r2SCAN meta-GGA predicts that Rb₂HgF₅ (space group P4/mmm) (remark: without LO-TO splitting) has a highest zone-center phonon of 440 cm-1.
HSE06 hybrid DFT predicts that Ba2HfZrO6 (space group Fm-3m) (remark: without LO-TO splitting) has a highest zone-center phonon of 822 cm-1.
MACE-MPA-0 (machine-learned potential) gives YCoF6 (space group R-3) (on the lattice of InCoF6) (remark: without LO-TO splitting) a highest zone-center phonon of 507 cm-1.
DFT-LDA predicts that RuO₄ (space group I4̄2m) (remark: without LO-TO splitting) has a highest zone-center phonon of 966 cm-1.
DFT (PBEsol) predicts that CdIn2SiO6 (space group R-3) (remark: without LO-TO splitting) has a highest zone-center phonon of 714 cm-1.
r2SCAN meta-GGA gives ordered AlSb₀.₆As₀.₄ (space group Cm) (remark: without LO-TO splitting) a highest zone-center phonon of 347 cm-1.
Hartree-Fock predicts that CuZn2GaTe4 (space group I-42m) (+0.8% biaxial strain in the (100) plane) (remark: without LO-TO splitting) has a highest zone-center phonon of 205 cm-1.
BEEF-vdW predicts that Sc₂RuNi (space group P4/mmm) (remark: without LO-TO splitting) has a highest zone-center phonon of 305 cm-1.
HSE06 hybrid DFT predicts that AgInTe₂ (space group I4̄2d) (-0.8% biaxial strain in the (100) plane) (remark: without LO-TO splitting) has a highest zone-center phonon of 167 cm-1. Experiment gives unstrained AgInTe2 (I-42d) a highest zone-centre phonon of 168 cm⁻¹ (far-infrared reflectivity).
GFN1-xTB (tight binding) gives CoSi (space group Pnma) (remark: doubtful: it relaxed to a cell whose proportions differ from the given one's by over 8%; without LO-TO splitting) a highest zone-center phonon of 409 cm-1. Experiment gives CoSi (B20 cubic, P213) a highest zone-centre phonon of 423.4 cm⁻¹ (single crystal, 40 K, inelastic neutron scattering).
HSE06 hybrid DFT predicts that MgZr₃N (space group Pmmm) (-3.6% uniaxial strain along [100]) (remark: without LO-TO splitting) has a highest zone-center phonon of 630 cm-1.
PET-OMat-S (machine-learned potential) predicts that SnGe₃S₂Se₂ (space group R3m) (-1% biaxial strain in the (0001) plane) (remark: without LO-TO splitting) has a highest zone-center phonon of 267 cm-1.
SOGGA predicts that Ga₂Se₃ (space group I4₁md) (+2.4% biaxial strain in the (001) plane) (remark: without LO-TO splitting) has a highest zone-center phonon of 296 cm-1.
PET-OMAD-S (machine-learned potential) gives LuTi₂Ga₄ (space group I4/mmm) (+3.6% uniaxial strain along [001], other dimensions held) (remark: without LO-TO splitting) a highest zone-center phonon of 272 cm-1.
r2SCAN meta-GGA predicts that Sr₂RuCdO₆ (space group C2/m) (remark: without LO-TO splitting) has a highest zone-center phonon of 729 cm-1.
HSE06 hybrid DFT gives WRu₃Si₄ (space group R3) (remark: without LO-TO splitting) a highest zone-center phonon of 449 cm-1.
r2SCAN meta-GGA predicts that Ga₃AlPAs₃ (space group Pmm2) (remark: without LO-TO splitting) has a highest zone-center phonon of 418 cm-1.
DFT (PBEsol) predicts that Cu₂In₃ (space group P3̄m1) (remark: without LO-TO splitting) has a highest zone-center phonon of 167 cm-1.
EAM (force field) gives Fe₄Co₅ (space group I4/mmm) (on the lattice of Fe4Pd5) (remark: without LO-TO splitting) a highest zone-center phonon of 172 cm-1.
DFT (PBEsol) predicts that Ni3Si (space group Pm-3m) (+1% uniaxial strain along [110]) (remark: without LO-TO splitting) has a highest zone-center phonon of 336 cm-1.
r2SCAN meta-GGA gives GaAlBiSb (space group Cc) (remark: without LO-TO splitting) a highest zone-center phonon of 309 cm-1.
MACE-MPA-0 (machine-learned potential) gives KLiAl₂Si₂ (space group P4mm) (remark: without LO-TO splitting) a highest zone-center phonon of 303 cm-1.
HSE06 hybrid DFT gives Ti₂Ge₅C₇ (space group R3m) (remark: without LO-TO splitting) a highest zone-center phonon of 797 cm-1.
DFT (PBEsol) predicts that InGa3As4 (space group Pmm2) (remark: without LO-TO splitting) has a highest zone-center phonon of 260 cm-1.